{"compound": "ordered Ge0.2Si0.8", "space_group": "No. 166", "system": "neutral Si-on-Ge antisite defect (SiGe), 30-atom host supercell", "method": "r2SCANh", "computed width of the largest electronic gap close to EF [eV]": 1.228, "computed energy gap between occupied and unoccupied states [eV]": 1.228, "experiment": "Ge0.2Si0.8 (alloy, amorphous): optical gap 1.62 eV (film, hydrogenated (a-Si1-xGex:H), glow discharge)"}
{"compound": "rutile-type SiO2", "system": "N-for-O substitution (NO), 12.5% N doping, +1% biaxial strain in the (001) plane", "method": "HSEsol", "computed width of the largest electronic gap close to EF [eV]": 3.517, "computed energy gap between occupied and unoccupied states [eV]": 1.998, "net magnetic moment of the simulation cell (spin only) [Bohr magnetons]": 1, "highest spin moment of any atom [Bohr magnetons]": 0.609, "experiment": "undoped SiO2 (P42/mnm): optical gap 8.75 eV (single crystal, 290 K, optical absorption threshold)"}
{"compound": "AlInCdO4", "space_group": "No. 160", "method": "AM05", "computed width of the largest electronic gap close to EF [eV]": 0.862, "computed energy gap between occupied and unoccupied states [eV]": 0.862}
{"compound": "wurtzite MgTe", "system": "neutral interstitial H atom (H_{i}), 36-atom host supercell", "method": "revTPSS", "remark": "doubtful: the moment doesn't fit the electron count, so bands are partly filled on this k-mesh", "computed width of the largest electronic gap close to EF [eV]": 2.799, "computed energy gap between occupied and unoccupied states [eV]": 0.000, "experiment": "undoped MgTe (β, wurtzite, P63mc): band gap 3.49 eV (direct)"}
{"compound": "HfZr3O8", "space_group": "Amm2", "system": "N substituting for O (site 1 of 6), 12.5% N", "method": "PBE0@PBE", "computed width of the largest electronic gap close to EF [eV]": 3.141, "computed energy gap between occupied and unoccupied states [eV]": 2.167, "net magnetic moment of the simulation cell (spin only) [Bohr magnetons]": 1, "highest spin moment of any atom [Bohr magnetons]": 0.231}
{"compound": "ordered Hf0.5Zr0.5O2", "space_group": "No. 88", "system": "N-for-O substitution (NO), 6.25% N doping", "method": "HSE06@PBE", "computed width of the largest electronic gap close to EF [eV]": 2.818, "computed energy gap between occupied and unoccupied states [eV]": 2.818, "net magnetic moment of the simulation cell (spin only) [Bohr magnetons]": 1, "highest spin moment of any atom [Bohr magnetons]": 0.268}
{"compound": "Al2PAs", "space_group": "P-4m2", "system": "neutral As vacancy (site 2 of 2), 24-atom cell", "method": "PBEsol", "remark": "doubtful", "computed width of the largest electronic gap close to EF [eV]": 0.710}
{"compound": "alpha-LiH2N", "space_group": "No. 82", "system": "C-for-N substitution (CN), 12.5% C doping", "method": "HSE06@PBE", "computed width of the largest electronic gap close to EF [eV]": 3.196, "computed energy gap between occupied and unoccupied states [eV]": 3.196, "net magnetic moment of the simulation cell (spin only) [Bohr magnetons]": 1, "highest spin moment of any atom [Bohr magnetons]": 0.255}
{"compound": "HfSnSe4", "space_group": "P-3m1", "method": "HSE06@PBE", "computed width of the largest electronic gap close to EF [eV]": 0.958, "computed energy gap between occupied and unoccupied states [eV]": 0.958}
{"compound": "ordered In0.25Ga0.25Al0.5N", "space_group": "No. 111", "system": "neutral Al-on-In antisite defect (AlIn), 32-atom host supercell", "method": "HSE06@PBE", "computed width of the largest electronic gap close to EF [eV]": 3.043, "computed energy gap between occupied and unoccupied states [eV]": 3.043}
{"compound": "ordered WS1.75Se0.25", "space_group": "No. 156", "method": "HSE06+D3(BJ)", "computed width of the largest electronic gap close to EF [eV]": 1.284, "computed energy gap between occupied and unoccupied states [eV]": 1.284}
{"compound": "Ni2SiO4", "space_group": "No. 227", "system": "Ga-for-Si substitution (GaSi), 1 out of 4", "method": "PBEsol", "computed width of the largest electronic gap close to EF [eV]": 0.376}
{"compound": "rhombohedral graphite (C)", "system": "neutral vacancy (VC), 32-atom host supercell", "method": "PBEsol", "remark": "doubtful: the moment doesn't fit the electron count, so bands are partly filled on this k-mesh", "computed width of the largest electronic gap close to EF [eV]": 0.217, "computed energy gap between occupied and unoccupied states [eV]": 0.000, "experiment": "undoped C (diamond, Fd-3m): band gap 5.47 eV"}
{"compound": "HfO2", "space_group": "Pbca", "method": "PBEsol", "computed width of the largest electronic gap close to EF [eV]": 3.937, "computed energy gap between occupied and unoccupied states [eV]": 3.937, "experiment": "HfO2 (monoclinic, P21/c): band gap 5.7 eV"}
{"compound": "ordered Sn0.25Ge0.25Si0.5O2", "space_group": "No. 5", "system": "neutral O self-interstitial (O_{i}), 24-atom host supercell", "method": "HSE06@PBE", "computed width of the largest electronic gap close to EF [eV]": 4.401, "computed energy gap between occupied and unoccupied states [eV]": 4.401}
{"compound": "AlScCl6", "space_group": "No. 148", "system": "Hg-for-Al substitution (HgAl), 1 out of 4", "method": "PBE", "computed width of the largest electronic gap close to EF [eV]": 2.421, "computed energy gap between occupied and unoccupied states [eV]": 0.000}